Calculated properties

We ran r²SCAN+rVV10 on ScCr4N5 (I4/m) and found that its V/N is 9 Å³/atom.
When Bi4Th3O8S4 (I4/mmm) is calculated with r²SCAN+rVV10, averaged at 300 K, the direction-averaged hole mass is 0.20 m0.
When Sr3PbTe4 (P4/mmm) is calculated with r²SCAN+rVV10, the E_form is -1.6 eV per atom.
When FeTiO(PO4) (C2/c) is calculated with r²SCAN+U, the V/N is 12 Å³/atom.
We ran r²SCAN0 on BeSiO3 (Pbcm) and found that its E_form is -3.1 eV per atom.
When Rb2KCrO4 (P21) is calculated with r²SCAN+U, the ρ is 3.54 g/cm3 and the decomposition energy (negative if stable) is 4 meV atom⁻¹.
We ran r2SCAN on GdGaUO6 (P21) and found that its E_form is -3.0 eV per atom.
We ran HSE06 on antifluorite dipotassium hexachloroplatinate and found that its calculated energy band gap is 3.2 eV.
When RbNaTeO3 (P63) is calculated with PBE, the net magnetization is 0.0 μB per atom.
We ran r2SCAN on zinc blende copper monochloride and found that its V/N is 19 Å³/atom. As measured, CuCl (F-43m) has a volume of 19.90 Å³/atom (diffraction).
When Y2CF2 (P-3m1) is calculated with PBE, the ρ is 5.04 g/cm3, the decomposition energy (negative if stable) is -81 meV atom⁻¹ and the cohesive energy of the solid is 6.14 eV per atom.
We ran r2SCAN on CsPb2F6 (Fm-3m) and found that its V/N is 22 Å³/atom.